## NbTa2MoC4 [Cmm2]
GGA-PBE results
mass density: 11.00 g/cm^3
avg. NN distance rNN: 2.235 Å
lattice constant a: 5.740 Å
lattice constant b: 6.043 Å
unit-cell edge length c: 5.213 Å
average nearest-neighbor distance at the 6-coordinate Ta site: 2.264 Å

## BaFe2PbO6 [P4/mmm]
GGA-PBE results
mass density: 7.569 g/cm^3
avg. NN distance rNN: 2.116 Å
lattice constant a: 3.933 Å
unit-cell edge length c: 7.832 Å
average nearest-neighbor distance at the 12-coordinate Ba site: 2.800 Å

## orthorhombic Al3PSb2 [#44]
GGA-PBEsol results
mass density: 3.782 g/cm^3
avg. NN distance rNN: 2.475 Å
lattice constant a: 4.194 Å
lattice constant b: 12.58 Å
unit-cell edge length c: 5.917 Å
average nearest-neighbor distance at the 4-coordinate Al site: 2.572 Å

## BAs [P63/mmc]
GGA-PBE results
mass density: 5.665 g/cm^3
avg. NN distance rNN: 2.325 Å
lattice constant a: 3.268 Å
unit-cell edge length c: 5.435 Å
minimum pair distance r_min around B sites: 2.325 Å
expt.: BAs (F-43m): density = 5.22 g/cm³

## cubic YHg [#221], -2% isotropic strain within the (001) plane
r²SCAN results
mass density: 9.578 g/cm^3
avg. NN distance rNN: 3.196 Å
minimum distance from Y to its nearest neighbors: 3.196 Å
longest Y–neighbour distance in the first coordination sphere: 3.196 Å
out-of-plane strain normal to (001): 2.636 %

## tetragonal In2PAs [#115]
GGA-PBEsol results
mass density: 5.202 g/cm^3
avg. NN distance rNN: 2.577 Å

## 2-MnP4 [P-1]
GGA-PBEsol results
mass density: 4.191 g/cm^3
avg. NN distance rNN: 2.198 Å
lattice constant a: 5.061 Å
lattice constant b: 5.770 Å
unit-cell edge length c: 5.805 Å
minimum pair distance r_min around Mn sites: 2.199 Å
expt.: density = 4.065 g/cm³ (triclinic 2-layer (2L), 298 K, X-ray density), a = 5.861, b = 5.104, c = 5.836 Å (diffraction, on the paper's own axes)

## orthorhombic In2GaNSb2 [#44]
GGA-PBE results
mass density: 6.217 g/cm^3
avg. NN distance rNN: 2.322 Å
lattice constant a: 3.352 Å
lattice constant b: 14.37 Å
unit-cell edge length c: 6.178 Å
average nearest-neighbor distance at the 4-coordinate N site: 2.118 Å